Computed values

compound	symmetry	system	functional	remark	result	experimental value
GeSi2O6	C2, monoclinic	-1.6% (001) biaxial strain	PBEsol	-	longest Ge bond length in the first coordination shell 1.743 Å; strain perpendicular to the (001) plane 0.569 %	-
antifluorite Mg2Sn	Fm-3m, cubic	pressurized to 1 GPa	PBEsol	without LO-TO splitting	highest-frequency Γ mode without LO–TO splitting 224 cm^-1	Mg2Sn (antifluorite, Fm-3m) at ambient pressure: highest zone-centre phonon 221 cm⁻¹ (ceramic, 300 K, Raman spectroscopy)
TiNbRu4PtAl3	Amm2, orthorhombic	-	PBEsol	-	volumetric mass density 9.665 g/cm³; mean nearest-neighbour distance 2.554 Å; unit cell dimension a 3.110 Å; b 4.280 Å; cell length c 21.19 Å; mean distance between the platinum site and the 14 closest atoms 2.835 Å	-
CaGa6	Pm-3m	-	PBEsol	-	near-Fermi-level density of states (DOS, window half-width ≈ 0.2 eV) 0.233 states/eV per atom	-
CuSbS2	R3m, rhombohedral	-	AM05	-	near-Fermi-level density of states (DOS, window half-width ≈ 0.2 eV) 0.572 states/eV per atom; mean carrier speed at the Fermi energy 4.545 10⁵ m/s	-
AlB2As3	Fmm2, orthorhombic	-	rev-vdW-DF2	doubtful	b 7.686 Å	-
ordered Mg0.5Zn0.5O	P4/mmm, tetragonal	+0.75% (001) biaxial strain	PBEsol	-	lowest zone-centre optic mode frequency (negative when imaginary) 180.5 cm^-1; mean high-frequency relative permittivity 4.299; zero-frequency electronic refractive index (directional average) 2.073; linear birefringence (e-ray index minus o-ray index) -0.004	-
CoNi2Si6	Immm, orthorhombic	+1.5% (001) biaxial strain	PBEsol	-	unit cell dimension a 3.836 Å; b 5.430 Å; cell length c 11.20 Å; volumetric mass density 4.907 g/cm³; mean nearest-neighbour distance 2.312 Å; shortest Si–neighbor distance in the first coordination shell 2.300 Å	-
MnBr2	-	sheet, isotropic in-plane strain of +0.5%	LDA (VWN)	-	max. atomic spin moment ms 4.448 μ_B	-
ZrGeSi2O8	P3	at 4 GPa	MACE-MPA-0 (machine-learned potential)	-	average volume per atom 17.0 A^3/atom	-
RuCo	P3m1	-1% biaxial strain in the (0001) plane	revPBE	-	near-Fermi-level density of states (DOS, window half-width ≈ 0.2 eV) 1.069 states/eV per atom; spin polarization ratio near the Fermi energy -2.07 %; max. atomic spin moment ms 1.422 μ_B	-
NaTl	Fd-3m, cubic	-	PBE+D3(BJ)	-	near-Fermi-level density of states (DOS, window half-width ≈ 0.2 eV) 0.335 states/eV per atom; mean carrier speed at the Fermi energy 7.067 10⁵ m/s	-
NbCr2RuCN	Pm	+2% biaxial strain in the (001) plane	r2SCAN	-	near-Fermi-level density of states (DOS, window half-width ≈ 0.4 eV) 0.637 states/eV per atom	-
Co2FeAl	Fm-3m, cubic	uniaxial strain ∥ [001]: +1.5%, transverse dimensions constant	EAM (force field)	-	energy difference ΔE with respect to the unstrained lattice 1.853 meV/atom; longitudinal stress in uniaxial tension (+) or compression (−) 3.176 GPa	-
LaYAl2O6	Imm2, orthorhombic	-	GW (G₀W₀@PBE)	-	calculated Eg^dir 6.075 eV	-
Rb2NaAgTi2O6	C2, monoclinic	-	PET-OMAD-S (machine-learned potential)	-	average volume per atom 15.0 A^3/atom	-